Calculated properties

Q: What does PBE+D3(BJ) give for WMoS4 (space group P-6m2)?
A: The length of lattice vector a is 3.152 Å and the c-axis lattice parameter is 12.10 Å.

Q: What does DFT (r2SCAN) give for Ti-site Pb (Pb_Ti) (site 2 of 2) in Ti2HfCN2 (space group Imm2) (1-in-10 replacement)?
A: The length of lattice vector a is 3.148 Å, the b-axis lattice constant is 4.411 Å, the c-axis lattice parameter is 9.453 Å, the doped-site bond distance d_avg, averaged over the 6 nearest neighbours is 2.364 Å and the ΔV/V (per-atom volumes) is 4.092 %.

Q: What does DFT (PBE) give for Ge-site Sb (Sb_Ge) in magnesium germanium nitride (MgGeN2) (space group P3m1) (ε_biaxial = -0.5%, strain plane (0001) in the ordered-cell basis, doping level 1/9)?
A: The length of lattice vector a is 3.228 Å, the c-axis lattice parameter is 5.464 Å, the mean nearest-neighbor distance dNN of the dopant site is 1.944 Å and the ΔV/V (per-atom volumes) is 0.776 %.

Q: What does DFT (PBE) give for ScCoSn (space group Fmmm)?
A: The length of lattice vector a is 5.489 Å, the b-axis lattice constant is 8.630 Å, the c-axis lattice parameter is 9.129 Å, the ρ_calc is 6.838 g/cc, the mean nearest-neighbor separation is 2.687 Å and the average distance from Sn to its 4 nearest neighbors is 2.667 Å.

Q: What does DFT (PBEsol) give for Ta-site Bi (Bi_Ta) in TaNbC2 (space group P-6m2) (1-in-8 replacement)?
A: The length of lattice vector a is 3.701 Å, the c-axis lattice parameter is 4.456 Å, the doped-site bond distance d_avg, averaged over the 5 nearest neighbours is 2.315 Å and the ΔV/V (per-atom volumes) is 2.769 %.

Q: What does PBE+D3(BJ) give for Sb4Se3Te3 (space group Pm)?
A: The length of lattice vector a is 11.66 Å, the b-axis lattice constant is 4.113 Å, the c-axis lattice parameter is 12.30 Å, the ρ_calc is 6.233 g/cc, the mean nearest-neighbor separation is 2.771 Å and the β (conventional cell) is 90.08 deg.

Task: estimate the DFT (r2SCAN) result for Al-site Zn (Zn_Al) (next to 8 Al and 4 W) in NbWAl6 (space group P4/mmm) (doped with 8.33% zinc).
Answer: length of lattice vector a 3.805 Å, c-axis lattice parameter 8.409 Å, doped-site bond distance d_avg, averaged over the 12 nearest neighbours 2.766 Å and ΔV/V (per-atom volumes) -0.596 %

Q: What does DFT (PBEsol) give for Ga-site In (In_Ga) in zinc blende gallium nitride (1-in-16 replacement)?
A: The length of lattice vector a is 4.526 Å, the doped-site bond distance d_avg, averaged over the 4 nearest neighbours is 2.113 Å and the ΔV/V (per-atom volumes) is 1.985 %.

Q: What does DFT (PBE) give for GeSi5 (space group Imm2)?
A: The length of lattice vector a is 3.905 Å, the b-axis lattice constant is 11.71 Å, the c-axis lattice parameter is 5.517 Å, the ρ_calc is 2.806 g/cc, the mean nearest-neighbor separation is 2.377 Å and the minimum interatomic distance excluding H atoms is 2.369 Å.

Task: estimate the DFT (r2SCAN) result for InGaAs2 (space group Pmn2_1).
Answer: length of lattice vector a 4.147 Å, b-axis lattice constant 7.222 Å, c-axis lattice parameter 6.815 Å, ρ_calc 5.442 g/cc, mean nearest-neighbor separation 2.498 Å and shortest interatomic contact 2.445 Å

Task: estimate the DFT (PBEsol) result for Cl substituting for O (6-fold site) in BaSrTi2O6 (space group R3m) (1 in 18).
Answer: length of lattice vector a 5.612 Å, c-axis lattice parameter 13.88 Å, doped-site bond distance d_avg, averaged over the 2 nearest neighbours 2.442 Å and ΔV/V (per-atom volumes) 3.672 %

Q: What does DFT (PBEsol) give for AuGaAl (space group R-3m)?
A: The length of lattice vector a is 4.271 Å and the c-axis lattice parameter is 20.93 Å.

Measurements on GdScO3 (Pnma) find a = 5.742, b = 7.926, c = 5.482 Å (diffraction, on the paper's own axes) and a density of 6.638 g/cm³ (perovskite, from unit-cell volume).
Task: estimate the DFT (PBE) result for GdScO3 (space group Pnma).
Answer: length of lattice vector a 5.774 Å, b-axis lattice constant 8.015 Å, c-axis lattice parameter 5.510 Å, ρ_calc 6.517 g/cc, mean nearest-neighbor separation 2.139 Å and shortest interatomic contact 2.096 Å

Task: estimate the DFT (PBEsol) result for Sb substituting for Mg in MgO (space group Fm-3m) (1 in 16).
Answer: length of lattice vector a 4.301 Å, doped-site bond distance d_avg, averaged over the 6 nearest neighbours 2.315 Å and ΔV/V (per-atom volumes) 6.650 %

Q: What does DFT (PBEsol) give for KVSe2 (space group C2/c)?
A: The length of lattice vector a is 7.114 Å, the b-axis lattice constant is 11.78 Å, the c-axis lattice parameter is 5.658 Å, the ρ_calc is 3.797 g/cc, the mean nearest-neighbor separation is 2.614 Å and the β (conventional cell) is 113.8 deg.

Q: What does DFT (PBE) give for TiNbO4 (space group Cmmm)?
A: The length of lattice vector a is 6.683 Å, the b-axis lattice constant is 6.822 Å, the c-axis lattice parameter is 2.987 Å, the ρ_calc is 4.994 g/cc, the mean nearest-neighbor separation is 2.005 Å and the shortest interatomic contact is 1.990 Å.

Task: estimate the DFT (PBEsol) result for W substituting for Ta in TiTaSi4 (space group C2) (1 in 5).
Answer: length of lattice vector a 3.520 Å, b-axis lattice constant 13.58 Å, c-axis lattice parameter 3.564 Å, doped-site bond distance d_avg, averaged over the 10 nearest neighbours 2.679 Å and ΔV/V (per-atom volumes) -0.504 %

Experiment gives AgCl (Fm-3m) a = 5.55 Å (cubic).
Task: estimate the DFT (PBE) result for rock salt silver chloride.
Answer: length of lattice vector a 5.610 Å

Task: estimate the DFT (PBE) result for MgAg2 (space group C2/m).
Answer: length of lattice vector a 12.44 Å, b-axis lattice constant 3.067 Å, c-axis lattice parameter 5.912 Å, ρ_calc 7.224 g/cc, mean nearest-neighbor separation 2.883 Å and β (conventional cell) 102.0 deg

Q: What does DFT (PBE) give for Cd6Te5Se (space group P31m)?
A: The length of lattice vector a is 8.023 Å, the c-axis lattice parameter is 7.594 Å, the ρ_calc is 5.458 g/cc, the mean nearest-neighbor separation is 2.796 Å and the shortest interatomic contact is 2.704 Å.

Task: estimate the DFT (PBE) result for YLuTa2O8 (space group P2).
Answer: length of lattice vector a 5.120 Å, b-axis lattice constant 5.568 Å and c-axis lattice parameter 5.302 Å

Q: What does DFT (PBEsol) give for N-site S (S_N) (next to 6 Sc) in Sc2InN3 (space group P-3m1) (1-in-12 replacement)?
A: The length of lattice vector a is 3.258 Å, the c-axis lattice parameter is 7.891 Å, the doped-site bond distance d_avg, averaged over the 6 nearest neighbours is 2.418 Å and the ΔV/V (per-atom volumes) is 4.131 %.

Task: estimate the DFT (PBE) result for Pt-site Ag (Ag_Pt) in orthorhombic platinum silicide (space group Pnma) (doped with 25% silver).
Answer: length of lattice vector a 5.725 Å, b-axis lattice constant 3.642 Å, c-axis lattice parameter 6.094 Å, doped-site bond distance d_avg, averaged over the 10 nearest neighbours 2.761 Å and ΔV/V (per-atom volumes) 3.334 %

Experimentally, PbO2 (P42/mnm) has a = 4.958, c = 3.388 Å (diffraction).
Q: What does DFT (PBE) give for beta-lead dioxide?
A: The length of lattice vector a is 5.072 Å and the c-axis lattice parameter is 3.437 Å.